Computed values

When unstrained SiC (4H, P63mc) is measured, the thermal conductivity is 345 W/(m K) (single crystal, along c, 300 K, semi-insulating).
Task: estimate the PBEsol result for wurtzite carborundum (uniaxially strained by +1.6% along [1-100]) (remark: doubtful: two programs disagree under PBEsol).
Answer: c-axis lattice thermal conductivity at room temperature 398.8 W/(m·K)

Task: estimate the r2SCAN result for Ga2AlSb3 in #157 (remark: doubtful).
Answer: c-axis lattice thermal conductivity at room temperature 35.47 W/(m·K) and mean κ_lat of the monoisotopic crystal at room temperature 35.66 W/(m·K)

Q: What does r2SCAN give for Cd2Zn3S4Se in #160 (remark: doubtful)?
A: The c-axis lattice thermal conductivity at room temperature is 4.589 W/(m·K).

Task: estimate the r2SCAN result for molybdenum dinitride in #187 (remark: doubtful: two programs disagree under PBEsol).
Answer: c-axis lattice thermal conductivity at room temperature 172.5 W/(m·K)

In experiments on ZnS (phase not stated), the thermal conductivity is 27 W/(m K) (polycrystal, CVD, multispectral grade).
Task: estimate the PBEsol result for zinc monosulfide in #136 (remark: doubtful).
Answer: c-axis lattice thermal conductivity at room temperature 20.37 W/(m·K)

Task: estimate the r2SCAN result for magnesium boronitride in #176 (remark: doubtful).
Answer: c-axis lattice thermal conductivity at room temperature 13.86 W/(m·K)

Task: estimate the r2SCAN result for ZrSnO4 in I-4m2 (+2.4% biaxial strain in the (001) plane) (remark: doubtful: two programs disagree under PBEsol).
Answer: c-axis lattice thermal conductivity at room temperature 12.61 W/(m·K)

Q: What does PBEsol give for KLiSe in #129 (at p = 1.5 GPa) (remark: doubtful)?
A: The c-axis lattice thermal conductivity at room temperature is 2.998 W/(m·K).

In the lab, unstrained MoTe2 (P63/mmc) shows a thermal conductivity of 2.5 W/(m K) (single crystal, along c, 300 K, TDTR).
Q: What does rev-vdW-DF2 give for hexagonal molybdenum(IV) telluride (uniaxially strained by +2% along [11-20]) (remark: doubtful: two programs disagree under rev-vdW-DF2)?
A: The c-axis lattice thermal conductivity at room temperature is 2.256 W/(m·K).

Task: estimate the r2SCAN result for NbNO in #109 (remark: doubtful: two programs disagree under PBEsol).
Answer: c-axis lattice thermal conductivity at room temperature 4.873 W/(m·K)

Q: What does r2SCAN give for GaAl2AsBi2 in #156 (remark: doubtful)?
A: The c-axis lattice thermal conductivity at room temperature is 5.188 W/(m·K).

Q: What does PBEsol give for CdHgTe2 in #115 (superlattice period 4 + 4) (remark: doubtful)?
A: The c-axis lattice thermal conductivity at room temperature is 1.438 W/(m·K).

Q: What does r2SCAN give for In7P2AsSb4 in R3m (remark: doubtful)?
A: The c-axis lattice thermal conductivity at room temperature is 8.470 W/(m·K).

Task: estimate the rev-vdW-DF2 result for Mg2SeI2 in #164 (remark: doubtful).
Answer: c-axis lattice thermal conductivity at room temperature 0.624 W/(m·K)

Task: estimate the r2SCAN result for Ga3SbAs2 in I-4m2 (remark: doubtful: two programs disagree under PBEsol).
Answer: c-axis lattice thermal conductivity at room temperature 19.12 W/(m·K)

Q: What does r2SCAN give for MgZnO2 in #129 (remark: doubtful: two programs disagree under PBEsol)?
A: The c-axis lattice thermal conductivity at room temperature is 11.88 W/(m·K).

When unstrained BN (hexagonal, P63/mmc) is measured, the thermal conductivity is 3 W/(m K) (along c, approximate value).
Task: estimate the rev-vdW-DF2 result for r-boron nitride in #160 (uniaxially strained by +1% along [11-20]) (remark: doubtful).
Answer: c-axis lattice thermal conductivity at room temperature 8.774 W/(m·K)

Q: What does r2SCAN+D3(BJ) give for Sr2SCl2 in #166 (remark: doubtful)?
A: The c-axis lattice thermal conductivity at room temperature is 1.052 W/(m·K).

Task: estimate the r2SCAN result for CdHgS2 in #156 (superlattice period 2 + 2) (remark: doubtful).
Answer: c-axis lattice thermal conductivity at room temperature 1.003 W/(m·K)

Task: estimate the rev-vdW-DF2 result for boron monoselenide in #164 (remark: doubtful: two programs disagree under rev-vdW-DF2).
Answer: c-axis lattice thermal conductivity at room temperature 3.889 W/(m·K)

Q: What does r2SCAN give for MgHgS2 in #122 (remark: doubtful)?
A: The c-axis lattice thermal conductivity at room temperature is 1.318 W/(m·K).

Task: estimate the r2SCAN result for CdGa4As4S in #160 (remark: doubtful).
Answer: c-axis lattice thermal conductivity at room temperature 9.112 W/(m·K)

Task: estimate the PBEsol result for magnesium tin nitride in #160 (remark: doubtful).
Answer: c-axis lattice thermal conductivity at room temperature 34.01 W/(m·K)

Q: What does PBEsol give for CdAl4P4Se in R3m (remark: doubtful)?
A: The c-axis lattice thermal conductivity at room temperature is 4.069 W/(m·K).

Task: estimate the r2SCAN result for HgCdSSe in #160 (remark: doubtful: two programs disagree under PBEsol).
Answer: c-axis lattice thermal conductivity at room temperature 1.230 W/(m·K)

Q: What does PBEsol give for Sc2GaAl3N6 in #156 (remark: doubtful)?
A: The c-axis lattice thermal conductivity at room temperature is 7.957 W/(m·K).

Task: estimate the r2SCAN result for Ga2Al5As5Bi2 in #160 (remark: doubtful; metallic, and in good metals electrons carry most of the heat; the lattice part leaves out scattering by electrons, so may be too high).
Answer: c-axis lattice thermal conductivity at room temperature 5.306 W/(m·K)

Q: What does PBEsol give for Zr2GeTiO8 in #82 (remark: doubtful: two programs disagree under PBEsol)?
A: The c-axis lattice thermal conductivity at room temperature is 3.995 W/(m·K).

Q: What does r2SCAN give for Lu2S2Te in #164 (remark: doubtful: two programs disagree under PBEsol)?
A: The c-axis lattice thermal conductivity at room temperature is 2.034 W/(m·K).

Q: What does r2SCAN give for CdHgSe2 in #156 (superlattice period 2 + 2) (remark: doubtful: two programs disagree under PBEsol)?
A: The c-axis lattice thermal conductivity at room temperature is 0.717 W/(m·K).

Q: What does r2SCAN give for LaAgZnAs2 in #156 (remark: doubtful)?
A: The c-axis lattice thermal conductivity at room temperature is 0.995 W/(m·K).

Task: estimate the r2SCAN result for Cd3HgZn3Se7 in #160 (remark: doubtful).
Answer: c-axis lattice thermal conductivity at room temperature 0.898 W/(m·K)